[PBE0] CdAsO2Cl in #11, on the lattice of CdSbO2Cl: theoretical band gap Eg = 4.12 eV
[rigid-ion Morse (force field)] Ca2ZnO3 in #164: atomic volume = 12.1 Å3/atom
[PET-OMat-S (machine-learned potential)] BaYAu2 in #123: isotropic shear modulus μ (Hill approximation) = 17.47 GPa, isotropic Young's modulus in the Voigt–Reuss–Hill (VRH) scheme = 46.82 GPa, C11 = 76.45 GPa, C12 = 36.32 GPa, C13 = 32.68 GPa, C33 = 83.32 GPa
[AM05] V4NiGa in #65 (remark: doubtful: it includes the strain energy of another functional's geometry): formation energy = -0.08 eV/atom
[r²SCAN] La6Sn2ON in Fm-3m: formation energy = -1.43 eV/atom
[CHGNet 0.3.0 (machine-learned potential)] Ag6AsPS8 in Pm, -2.4% uniaxial strain along [100], other dimensions held (remark: without LO-TO splitting): highest optical phonon frequency at Γ = 389 cm⁻¹
[PBEsol] Ca4PAsO in #107: isotropic shear modulus μ (Hill approximation) = 43.92 GPa, isotropic Young's modulus in the Voigt–Reuss–Hill (VRH) scheme = 106.7 GPa, C11 = 140.9 GPa, C12 = 22.88 GPa, C13 = 31.46 GPa
[AM05+U+SOC] H4FeO2Br2 in #12: net magnetization = 0.44 μB per atom
[PET-MAD-S 1.6 (machine-learned potential)] Ti4AuSiC2 in #187: lowest zone-center optical phonon frequency (negative if imaginary) = 84.36 cm⁻¹
[LDA] Sb4S2TeSe3 in #6 (remark: doubtful: it includes the strain energy of another functional's geometry): formation energy = -0.25 eV/atom
[TM] Ba2CuAu in R3m (remark: doubtful: the cell isn't fully relaxed): theoretical band gap Eg = 0.00 eV
[PET-MAD-S 1.6 (machine-learned potential)] HfV5 in P-3m1 (remark: without LO-TO splitting): highest optical phonon frequency at Γ = 242 cm⁻¹
[r²SCAN] MnIn2S2Se2 in #1: average electron effective mass = 0.18 m_0
[r²SCAN] SrSn4Se2S3 in #71, on the lattice of SrPb4Se2S3 (remark: doubtful): ⟨ε∞⟩ = 16.79, long-wavelength index of refraction (isotropic average) = 4.098
[EV93] CdIn2SiO6 in #146, +2.25% biaxial strain in the (0001) plane, other dimensions held: ⟨ε∞⟩ = 4.482, long-wavelength index of refraction (isotropic average) = 2.117
[SOGGA] CdZn5Se6 in #156: theoretical lowest direct bandgap = 0.812 eV [experimental value: CdZn5Se6 (alloy, F-43m): band gap 2.43 eV (295 K, free-exciton photoluminescence)]
[HSE06] NbNiGa in #216: theoretical band gap Eg = 0.20 eV
[HSE06] CaLi2 in Fd-3m, on the lattice of CaAl2: theoretical band gap Eg = 0.00 eV
[rVV10] β-gold monoselenide, +1% uniaxial strain along [001] (remark: without LO-TO splitting): highest optical phonon frequency at Γ = 207 cm⁻¹
[rVV10] Al2B in #194 (remark: doubtful): density of states within about 0.2 eV of the Fermi energy = 0.402 states/eV per atom
[PBEsol] Fr2AgGaF6 in #225, +1.5% biaxial strain in the (111) plane: theoretical band gap Eg = 2.51 eV
[r2SCAN+D3(BJ)-ATM] RbAgAu2Se2 in #12: atomic volume = 28.7 Å3/atom
[HSE06] niobium carbide in #187: atomic volume = 11.4 Å3/atom [experimental value: NbC (Fm-3m): volume 11.16 Å³/atom (diffraction)]
[HSE06+BSE] Sr2AlO3H in I4mm: lowest direct exciton binding energy = 0.629 eV, EX (lowest bright state) = 5.248 eV, index of refraction at 589 nm (excitons included) = 2.025